Task: estimate the HSEsol result for a (110)-oriented tetragonal CoGa<sub>3</sub>Ni<sub>2</sub> surface in P4/mmm (thickness t = 8.0 Å).
Answer: calculated band gap 0.0 eV

Task: estimate the DFT (LDA) result for hexagonal N<sub>2</sub>NbSc in P6<sub>3</sub>/mmc.
Answer: calculated band gap 0.0 eV

Q: What does HSEsol give for a (001)-oriented orthorhombic Mo<sub>11</sub>V surface in Immm (thickness t = 6.6 Å)?
A: The calculated band gap is 0.0 eV.

Q: What does RS-DDH give for monoclinic Mg<sub>6</sub>SSe<sub>2</sub>Te<sub>3</sub> in C2/m?
A: The calculated band gap is 1.8 eV.

Task: estimate the r2SCAN+D3(BJ)-ATM result for tetragonal C<sub>2</sub>HfN<sub>3</sub>Ti<sub>4</sub> in I4mm.
Answer: calculated band gap 0.0 eV

Q: What does mBEEF give for trigonal As<sub>5</sub>Ba<sub>6</sub>H<sub>6</sub>Mg<sub>6</sub>P in P31m?
A: The calculated band gap is 2.4 eV.

Q: What does r2SCAN+rVV10 give for the (110) surface of Zr4N in Cmce (5.6 Å film)?
A: The calculated band gap is 0.0 eV.

Q: What does HISS give for a (100) film of NiS2 (about 9 Å thick, with O for the outermost S)?
A: The calculated band gap is 0.0 eV.

Q: What does mBEEF give for the (100) surface of CsCuSe in Cmcm (10.9 Å film)?
A: The calculated band gap is 1.3 eV.

Task: estimate the HISS result for MgRhSb in F-43m.
Answer: calculated band gap 0.0 eV

Q: What does DFT-r2SCAN give for ZrPtIn in F-43m?
A: The calculated band gap is 0.0 eV.

Task: estimate the DFT-HSE06 result for monoclinic AgScTe<sub>2</sub> in P2/m.
Answer: calculated band gap 1.1 eV

Task: estimate the GW (G0W0 from HSE06) result for antiferrodistortive O<sub>3</sub>SrTi.
Answer: calculated band gap 3.7 eV
As measured, it has a band gap of 3.22 eV (perovskite, single crystal, 8 K, photoluminescence).

Q: What does DFT-r2SCAN give for orthorhombic ordered PbTe<sub>0.5</sub>Se<sub>0.5</sub> in Pmma?
A: The calculated band gap is 0.0 eV.
Experiment gives PbTe0.5Se0.5 (alloy, Fm-3m) a band gap of 0.3 eV (300 K, optical gap).

Task: estimate the HISS result for orthorhombic Bi<sub>3</sub>La<sub>7</sub>N<sub>2</sub> in Cmmm.
Answer: calculated band gap 0.0 eV

Task: estimate the HSEsol result for the (010) surface of Cs2Li3At5 in C2/m (4.8 Å film).
Answer: calculated band gap 4.4 eV

Q: What does DFT-PBEsol give for a (111)-oriented cubic ordered W<sub>0.5</sub>Mo<sub>0.5</sub> surface in Fd-3m (thickness t = 7.3 Å)?
A: The calculated band gap is 0.0 eV.

Q: What does HSEsol give for a (010)-oriented monoclinic CuScSrTe<sub>3</sub> surface in P2<sub>1</sub>/m (thickness t = 6.3 Å)?
A: The calculated band gap is 1.2 eV.

Task: estimate the DFT-HSE06 result for Au2Cu2AlIn3Te8 in C2.
Answer: calculated band gap 0.8 eV

Q: What does DFT-HSE06 give for a (010)-oriented orthorhombic N<sub>5</sub>Sc<sub>4</sub>Zr surface in Immm (thickness t = 4.5 Å)?
A: The calculated band gap is 0.0 eV.

Task: estimate the HISS result for a (010)-oriented double perovskite La<sub>2</sub>O<sub>6</sub>PtZn surface (thickness t = 11.4 Å).
Answer: calculated band gap 2.7 eV

Q: What does DFT-HSE06 give for cubic MoO<sub>2</sub> in Fm-3m?
A: The calculated band gap is 2.5 eV.

Task: estimate the DFT-HSE06 result for the (11-20) surface of MoRu7 in P-6m2 (4.1 Å film).
Answer: calculated band gap 0.0 eV

Q: What does DFT-HSE06 give for a (010)-oriented monoclinic AuBaS<sub>3</sub>Sc surface in P2<sub>1</sub>/m (thickness t = 5.9 Å)?
A: The calculated band gap is 2.1 eV.

Task: estimate the DFT-PBEsol result for a (100)-oriented monoclinic ClNaO<sub>2</sub> surface in C2/c (thickness t = 14.5 Å).
Answer: calculated band gap 2.5 eV

Task: estimate the DFT-r2SCAN result for monoclinic B<sub>4</sub>Cr<sub>3</sub>W in Pc.
Answer: calculated band gap 0.0 eV

Task: estimate the DFT-HSE06 result for the (101) surface of Pd3CuIn2 in P4/mmm (9.2 Å film).
Answer: calculated band gap 0.0 eV

Q: What does HSE06+D3(BJ) give for Nb2Se3 in P3m1?
A: The calculated band gap is 0.0 eV.
As measured, Nb2Se3 (P21/m) has a band gap of 0 eV (a metal, no gap).

Task: estimate the DFT-r2SCAN result for a (100)-oriented monoclinic AlO<sub>3</sub>V surface in P2<sub>1</sub>/m (thickness t = 4.9 Å) (remark: not the ground state).
Answer: calculated band gap 0.8 eV

Task: estimate the DFT-HSE06 result for the (001) surface of Ag2S in P212121 (7.1 Å film).
Answer: calculated band gap 1.3 eV
Experiment gives bulk Ag2S (α, P21/c) a band gap of 0.9 eV (bulk, approximate value).

Q: What does MS1 give for a (101)-oriented tetragonal ScV<sub>2</sub> surface in I4/mmm (thickness t = 9.0 Å)?
A: The calculated band gap is 0.0 eV.

Task: estimate the DFT-r2SCAN result for LiAgCu16 in C2/m.
Answer: calculated band gap 0.0 eV